Formula  Space group  System  Functional  Remark  Result  experimental value
IrO2  -  sheet, two layers, parallel, O over a deeper O  rev-vdW-DF2  -  electronic density of states near the Fermi level (within about 0.2 eV) 0.876 states/eV per atom; adhesion energy between the two layers 0.340 J/m2  -
GeBrI  -  sheet, two layers, turned 180°, I over I  DFT-HSE06  -  computed lowest direct bandgap 2.970 eV  -
bcc Fe  No. 229  -  MEAM (force field)  -  V/N 11.7 Å^3/atom  volume = 11.76 Å³/atom (298 K, diffraction)
Zn₂PI  -  freestanding sheet, 180°-twisted bilayer, I-on-I stacking  PBE+D3  -  adhesion energy between the two layers 0.293 J/m2  -
ZrTi₂VSi₂Ge₂  No. 25  superlattice with 1/1 periodicity  RPBE  -  V/N 16.2 Å^3/atom  -
CoO₂  -  freestanding sheet  DFT (LDA)  -  electronic density of states near the Fermi level (within about 0.2 eV) 0.841 states/eV per atom; spin polarisation of the electronic states near the Fermi level -57.50 %; largest atomic spin magnetic moment 0.675 Bohr magnetons  -
SnSe₂  -  freestanding sheet  rev-vdW-DF2  doubtful: it includes the strain energy of another functional's geometry  formation enthalpy -0.26 eV atom⁻¹  -
MnFeS2O8  Amm2  2 + 2 superlattice  DFT-PBE  -  magnetic moment 0.75 μB/atom  -
GaAlAsP  No. 25  superlattice with 3/3 periodicity  GLLB-SC  doubtful  effective mass of electrons 0.18 m0  -
WMo₃  No. 123  -  DFT (LDA)  -  electronic density of states near the Fermi level (within about 0.4 eV) 0.606 states/eV per atom  -
RbKNb₂O₆  No. 99  superlattice with 1/1 periodicity  BLYP  doubtful  effective mass of electrons 0.50 m0  -
PtAu  No. 123  superlattice with 3/3 periodicity  DFT-PBE  doubtful  electronic density of states near the Fermi level (within about 0.4 eV) 0.866 states/eV per atom  -
HfGeSi  F222  -  PET-OMat-S (machine-learned potential)  -  bulk modulus K 124 GPa  -
WS₂  No. 194  -  PBE+D3(BJ)  -  effective mass of electrons 0.50 m0  -
CdSiSeTe₂  -  freestanding sheet  DFT-PBEsol  doubtful  electronic density of states near the Fermi level (within about 0.2 eV) 0.366 states/eV per atom  -
Cs₄PdPtC₄  No. 164  superlattice with 1/1 periodicity  DFT-r2SCAN  -  effective mass of electrons 0.41 m0  -